Compound & Symmetry & System & experimental value & Theory & Remark & Result \\
\hline
ordered Ta₀.₅Nb₀.₅N & P6̄m2 & - & - & GGA-PBEsol & - & a-axis lattice constant 2.951 angstrom; lattice parameter c 5.532 angstrom; density ρ 12.02 g/cm^3; mean distance to the closest neighbouring atom 2.192 angstrom; shortest interatomic distance 2.190 angstrom \\
CdZnS2 & P3m1 & - & - & GGA-PBEsol & - & a-axis lattice constant 3.935 angstrom; lattice parameter c 6.528 angstrom; density ρ 4.588 g/cm^3; mean distance to the closest neighbouring atom 2.372 angstrom; shortest interatomic distance 2.314 angstrom \\
Al2 Ga4 In1 Sb7 & P1 & - & - & GGA-PBE & - & a-axis lattice constant 4.441 angstrom; lattice constant b 7.679 angstrom; lattice parameter c 13.31 angstrom \\
As1 Ga1 In2 Sb2 & P3m1 & tellurium-on-antimony substitution (TeSb) (next to 1 Ga and 3 In), 1 out of 12 & - & GGA-PBEsol & - & a-axis lattice constant 4.443 angstrom; lattice parameter c 21.57 angstrom; average distance from the dopant site to its 4 nearest neighbors 2.846 angstrom; relative change in mean atomic volume 0.819 % \\
Mg3S2Se & P-3m1 & - & - & DFT-LDA & - & a-axis lattice constant 3.693 angstrom; lattice parameter c 9.042 angstrom \\
MgSn3O4 & I4mm & - & - & PBE+D3(BJ) & - & a-axis lattice constant 5.423 angstrom; lattice parameter c 9.193 angstrom; density ρ 5.460 g/cm^3; mean distance to the closest neighbouring atom 2.087 angstrom; mean interlayer spacing ⟨d⟩ 4.596 angstrom \\
anatase HfO2 & I41/amd & - & HfO2 (tetragonal, P42/nmc): density 10 g/cm³ (high-temperature form) & GGA-PBEsol & - & a-axis lattice constant 3.987 angstrom; lattice parameter c 10.51 angstrom; density ρ 8.372 g/cm^3; mean distance to the closest neighbouring atom 2.056 angstrom; shortest interatomic distance 2.056 angstrom \\
Cl4 N4 Ti3 Zr1 & Cmm2 & - & - & PBE+D3(BJ) & - & a-axis lattice constant 6.647 angstrom; lattice constant b 7.953 angstrom; lattice parameter c 7.843 angstrom; density ρ 3.466 g/cm^3; mean distance to the closest neighbouring atom 2.163 angstrom; mean interlayer spacing ⟨d⟩ 7.843 angstrom \\
Mo1 Se1 Te1 & R3m & - & - & r2SCAN+D3(BJ) & - & a-axis lattice constant 3.421 angstrom; lattice parameter c 20.23 angstrom; density ρ 7.352 g/cm^3; mean distance to the closest neighbouring atom 2.596 angstrom; mean interatomic distance between molybdenum and its 6 nearest neighbouring atoms 2.624 angstrom \\
In1 Sn2 & P2₁ & - & - & GGA-PBE & - & a-axis lattice constant 4.492 angstrom; lattice constant b 8.370 angstrom; lattice parameter c 9.101 angstrom; density ρ 6.889 g/cm^3; mean distance to the closest neighbouring atom 3.059 angstrom; β (conventional cell) 97.00 degrees \\
ZrSiO4 & F-43m & B substituting for Si, 1 in 4 & - & GGA-PBEsol & - & a-axis lattice constant 8.149 angstrom; average distance from the dopant site to its 4 nearest neighbors 1.462 angstrom; relative change in mean atomic volume -3.689 % \\
ThIr3B2 & P6/mmm & Pd substituting for Ir, 1 in 18 & - & r²SCAN & - & a-axis lattice constant 5.465 angstrom; lattice parameter c 3.239 angstrom; average distance from the dopant site to its 4 nearest neighbors 2.294 angstrom; relative change in mean atomic volume 0.161 % \\
niobium & - & - & a = 3.294 Å (bcc, 293 K, X-ray diffraction), density 8.57 g/cm³ (at STP) & GGA-PBEsol & - & a-axis lattice constant 3.272 angstrom; density ρ 8.809 g/cm^3; mean distance to the closest neighbouring atom 2.833 angstrom; mean interatomic distance between niobium and its 8 nearest neighbouring atoms 2.833 angstrom \\
ordered HfTe₁.₅S₁.₅ & - & selenium-on-sulfur substitution (SeS) (next to 2 Hf and 1 Te) in a sheet, 1 out of 12 & - & GGA-PBE & - & a-axis lattice constant 3.764 angstrom; lattice constant b 5.487 angstrom; vertical height h between the lowest and highest atoms 6.859 angstrom; average distance from the dopant site to its 3 nearest neighbors 2.709 angstrom; change in the in-plane area per atom 0.641 % \\
C5 Ta4 W1 & R3̄m & - & - & GGA-PBE & - & a-axis lattice constant 3.153 angstrom; lattice parameter c 38.61 angstrom \\
C1 Hf1 N1 Sc1 & R3m & oxygen-on-nitrogen substitution (ON), 25% O-doped & - & GGA-PBE & - & a-axis lattice constant 3.250 angstrom; lattice parameter c 15.93 angstrom; average distance from the dopant site to its 6 nearest neighbors 2.333 angstrom; relative change in mean atomic volume -0.086 % \\
ZrSi2-type hafnium digermanide & - & - & a = 3.815, b = 15.004, c = 3.78 Å (diffraction, on the paper's own axes) & DFT-LDA & - & a-axis lattice constant 3.745 angstrom; lattice constant b 14.65 angstrom; lattice parameter c 3.715 angstrom; density ρ 10.55 g/cm^3; mean distance to the closest neighbouring atom 2.643 angstrom; shortest interatomic distance 2.577 angstrom \\
rock-salt YbS & Fm-3m & - & a = 5.677 Å & r²SCAN & doubtful & a-axis lattice constant 5.557 angstrom; mean distance to the closest neighbouring atom 2.779 angstrom; shortest interatomic distance 2.779 angstrom \\
WS2 & P63/mmc & Te substituting for S, 1 in 16 & - & PBE+D3(BJ) & - & a-axis lattice constant 3.170 angstrom; lattice parameter c 12.36 angstrom; average distance from the dopant site to its 3 nearest neighbors 2.703 angstrom; relative change in mean atomic volume 2.970 % \\
C5 Ta3 Ti2 & C2/m & - & - & GGA-PBEsol & - & a-axis lattice constant 10.29 angstrom; lattice constant b 3.108 angstrom; lattice parameter c 7.606 angstrom; β (conventional cell) 119.5 degrees \\
K1 La1 O6 Ti2 & Cm & - & - & GGA-PBE & - & a-axis lattice constant 5.605 angstrom; lattice constant b 5.584 angstrom; lattice parameter c 7.856 angstrom \\
Mo3 S8 Ta1 & Pmm2 & - & - & PBE+D3(BJ) & - & a-axis lattice constant 3.191 angstrom; lattice constant b 11.94 angstrom; lattice parameter c 5.530 angstrom \\
indium & - & (001) slab, ≈9-Å-thick layer & - & GGA-PBEsol & - & a-axis lattice constant 3.441 angstrom; mean distance to the closest neighbouring atom 3.266 angstrom; vertical height h between the lowest and highest atoms 6.550 angstrom \\
B1 Re2 & I4/mcm & iron-on-rhenium substitution (FeRe), 1 out of 16 & - & DFT-LDA & - & a-axis lattice constant 5.454 angstrom; lattice parameter c 4.511 angstrom; average distance from the dopant site to its 15 nearest neighbors 2.625 angstrom; relative change in mean atomic volume -1.486 % \\